Calculated properties

Compound; Space group; System; Functional; Remark; Result; expt.
TiRhSi; Pnma; (101) surface; r2SCAN meta-GGA; -; WF 4.07 eV; -
KTi4GeO2Te2; P4/mmm; -; r2SCAN meta-GGA; -; "ρ 4.98 g/cm3; energy above the convex hull of competing phases 50 meV atom⁻¹; E_coh 5.04 eV atom⁻¹; electronic density of states at the Fermi level N(EF) 0.39 per eV per atom"; -
Pd4In3Ge; R3, rhombohedral; -; GGA-PBEsol; -; bulk modulus B 131 GPa; -
Sc12Co6Ge; Im-3, cubic; -; r2SCAN meta-GGA; another defect is cheaper; minimum site-exchange energy of two unlike atoms 2.14 eV; -
Ni6B5; C2/c, monoclinic; -; r2SCAN meta-GGA; -; net spin moment 0.00 μB/atom; -
AgCd2AlO4; I-42m; -; HSE06 hybrid DFT; -; theoretical band-gap energy 1.36 eV; -
PtSi; P212121; -; r2SCAN meta-GGA; -; mean atomic volume 15.1 A^3/atom; PtSi (Pnma): volume 14.95 Å³/atom (diffraction)
Ba2AgAsSe; P63/mmc, hexagonal; -; G0W0 with spin-orbit coupling; -; theoretical band-gap energy 1.15 eV; -
ZnAlSbTe; Pca21, orthorhombic; -; HSE06 hybrid DFT; -; "theoretical smallest valence-to-conduction band separation at the same k-point 2.03 eV; theoretical band-gap energy (incl. SOC) 1.78 eV"; -
Rb2BaO2; P212121; F on O's site; the study of a defect (r2SCAN, against HSE06's band edges); -; formation energy of the defect with the Fermi level at mid-gap, under growth conditions that favour it 0.35 eV; -
Ti47NiGe48; Pm, monoclinic; -; r2SCAN meta-GGA; -; net spin moment 0.00 μB/atom; -
InBrCl2; Cccm, orthorhombic; -; r2SCAN+rVV10; -; theoretical band-gap energy 3.55 eV; -
CsBaBi2Nb3O12; Cm, monoclinic; -; r2SCAN meta-GGA; -; "G 40 GPa; elastic modulus (E) 103 GPa"; -
LiTlBa2Mg4W2O8(PO4)4; C2; -; GLLB-SC; -; theoretical minimum direct gap minus fundamental gap from GLLB-SC 0.03 eV; -
Mg2Ru4Al3; I4/mmm, tetragonal; -; r2SCAN meta-GGA; -; "maximum atomic magnetic moment μ_max 0.42 μ_B; net magnetization 0.00 T; abs(P(EF)) 0.00 %; energy change from FM to the most stable non-FM ordering -6 meV per magnetic atom"; -
Y6AgBi2; P-62m, hexagonal; neutral bismuth vacancy; r2SCAN meta-GGA; -; change in net spin moment caused by a single vacancy -1.87 μ_B; -
Li4Cu2AsP; Pmn21; -; r2SCAN meta-GGA; -; mean atomic volume 17.2 A^3/atom; -
Zr15WN16; Im-3m; (100) surface; r2SCAN meta-GGA; -; surface energy σ 1.56 J/m²; -
TiTa2ZnC2; P63/mmc, hexagonal; (10-10) surface plane; r2SCAN meta-GGA; -; surface energy σ 2.24 J/m²; -
SrIrO4; Pnma; -; r2SCAN meta-GGA; -; heat of formation -1.58 eV atom⁻¹; -
MgO; Fm-3m; -; r2SCAN+rVV10; -; "ρ 3.62 g/cm3; energy above the convex hull of competing phases -1578 meV atom⁻¹; E_coh 5.36 eV atom⁻¹"; density 3.6 g/cm³ (periclase, cubic), cohesive energy 1000 kJ/mol (enthalpy of atomization)
La23GdO31Cl8F; Cm; -; r2SCAN meta-GGA; -; heat of formation -3.57 eV atom⁻¹; -
HfNi7; Fm-3m; (331) surface; r2SCAN meta-GGA; -; surface energy σ 2.25 J/m²; -
UO2(SO4); C2/m, monoclinic; -; r2SCAN+rVV10; -; "ρ 5.35 g/cm3; energy above the convex hull of competing phases 21 meV atom⁻¹; E_coh 5.63 eV atom⁻¹"; UO2(SO4) (phase not stated): density 5.24 g/cm³
PdHf3V8O24; P-1, triclinic; -; HSE06 hybrid DFT; -; "maximum atomic magnetic moment μ_max 0.71 μ_B; net magnetization 0.00 T; energy change from FM to the most stable non-FM ordering -3.2 meV per magnetic atom"; -
AgNbMoS4; Cmcm, orthorhombic; -; r2SCAN+rVV10; -; net spin moment 0.00 μB/atom; -
Sr2La2Mg2TaSbO12; R3, rhombohedral; (10-17) surface plane; r2SCAN meta-GGA; may be polar; surface energy σ 1.45 J/m²; -
LiBi3O3SIF; P21/m, monoclinic; (016) surface plane; r2SCAN+rVV10; -; surface energy σ 0.58 J/m²; -
AlO(OH); Pnma, orthorhombic; -; r2SCAN meta-GGA; -; bulk modulus B 135 GPa; AlO(OH) (phase not stated): bulk modulus 134 GPa
ScTaW2C4; P63mc, hexagonal; -; r2SCAN meta-GGA; -; "G 215 GPa; elastic modulus (E) 524 GPa"; -
Lu3Hf2N4; C2/m, monoclinic; dilute O solute; r2SCAN meta-GGA; -; "E_sol(O_N) -5.71 eV; solution energy of O on the N site at saturation 0.95 eV; volume change per O atom substituting for N -0.8 Å3"; -
Mo2CCl2; P-3m1, trigonal; (0001) surface plane; r2SCAN+rVV10; -; E_vac − E_VBM 4.79 eV; -